Computed values

1. orthorhombic cobalt tellurite (CoTeO3) (Pnma), (001) facet, 10.5 Å thick film: r2SCAN+rVV10 (remark: not the ground state) magnetic moment per atom 0.60 μB/atom
2. vanadium aluminum carbide MAX phase (P63/mmc), Cl on the C site (Cl_C), 1-in-8 replacement: DFT (PBEsol) DOS within ~0.4 eV of E_F 0.586 states/eV per atom
3. orthorhombic AlGa2Ir6Zn3 (Cmmm): HSE06 hybrid DFT formation energy from the elements -0.59 eV per atom
4. monoclinic nickel metasilicate (NiSiO3) (C2/c), (001) facet, 7.3 Å thick film: r2SCAN meta-GGA magnetic moment per atom 0.40 μB/atom
5. tetragonal Pd7V (I4/mmm): DFT (PBEsol) DOS within ~0.2 eV of E_F 1.019 states/eV per atom, shear modulus (VRH average) 79.67 GPa, E_VRH 212.3 GPa, C11 274.4 GPa, C12 178.8 GPa, C13 178.8 GPa
6. La6As2SbBi3 (P-1), P substituting for Bi (site 2 of 2), 1 in 9: HSE06 hybrid DFT (remark: doubtful: it includes the strain energy of another functional's geometry) substitution energy -0.59 eV
7. hexagonal AlIn7 (P-6m2): PET-MAD-S 1.6 (machine-learned potential) mixing energy relative to Al and In in the P63/mmc structure 69.51 meV atom⁻¹
8. LaAg2Al2 (P4/nmm), (100) surface, 11.0 Å film: HSEsol DOS within ~0.2 eV of E_F 0.561 states/eV per atom
9. rhombohedral Al9CaSr4 (R-3m), neutral Ca-on-Sr antisite (Ca_Sr) (14-fold site), 28 atoms per supercell: r2SCAN meta-GGA average outward movement of the atoms coordinating the defect site -0.037 Å, largest displacement of a host atom 0.138 Å
10. Zn3CdS4 (Pm): PBE0 calculated electronic band gap 3.57 eV; vs measured: Cd0.25Zn0.75S (alloy, P63mc): band gap = 3.2 eV (film, optical absorption)
11. tetragonal In2LaPd9 (P4/mmm): r2SCAN+SOC DOS within ~0.4 eV of E_F 0.598 states/eV per atom
12. tetragonal InTi3 (P4/mmm): SG4 cell volume per atom 17.7 Å3/atom
13. zinc-blende HgSe (F-43m), Ca substituting for Hg, 1 in 16: PBE0 calculated maximum gap around the Fermi energy 0.640 eV, calculated energy of the lowest unoccupied state relative to the highest occupied state 0.640 eV; vs measured: undoped HgSe (F-43m): band gap = 0.0 eV (zero-gap material)
14. (110)-oriented tetragonal AlAu3Mn2 surface (P4mm), 9.5 Å thick film: r2SCAN meta-GGA mean nearest-neighbour (NN) spacing 2.683 Å
15. monoclinic Pd7Sc3 (C2/m): MACE-MPA-0 (machine-learned potential) formation energy from the elements -0.88 eV per atom
16. (010)-oriented MnP-type tungsten phosphide surface, 9.7 Å thick film: DFT-LDA DOS within ~0.2 eV of E_F 0.600 states/eV per atom
17. AuBa2Cu, (11-20) surface slab, about 9 Å thick, with lithium in place of the outermost gold: DFT (PBEsol) WF 2.59 eV
18. cubic Co2GaIr (F-43m): PBEsol+SOC DOS within ~0.2 eV of E_F 1.206 states/eV per atom, largest on-site spin moment 1.722 μB, maximum absolute m_orb over all atomic sites 0.098 μB
19. monoclinic HfP6Zr5 (C2/m), Ti on the Zr site (Ti_Zr) (site 3 of 3), 1-in-15 replacement: r2SCAN+SOC (remark: doubtful: it includes the strain energy of another functional's geometry) substitution energy 0.76 eV
20. cubic RuV7 (Im-3m), neutral vanadium vacancy defect (Va_V) (next to 8 V), 32-atom supercell, Ru-rich conditions: r2SCAN+SOC (remark: doubtful: it includes the strain energy of another functional's geometry) energy of formation 2.42 eV
21. Sc4NiCu3 (P4/mmm), (110) surface, 9.0 Å film: r2SCAN meta-GGA DOS within ~0.2 eV of E_F 0.836 states/eV per atom
22. 1T-platinum(IV) sulfide (P-3m1): HSE06 hybrid DFT calculated maximum gap around the Fermi energy 1.365 eV, calculated energy of the lowest unoccupied state relative to the highest occupied state 1.365 eV; vs measured: band gap = 0.95 eV
23. (110)-oriented cubic MnNiSn surface (F-43m), 6.1 Å thick film: DFT-LDA (remark: doubtful: it includes the strain energy of another functional's geometry) surface energy 1.60 J m⁻²
24. monoclinic S4TeZr (P2/m), isolated sheet, 3 ML: optB86b-vdW calculated electronic band gap 1.12 eV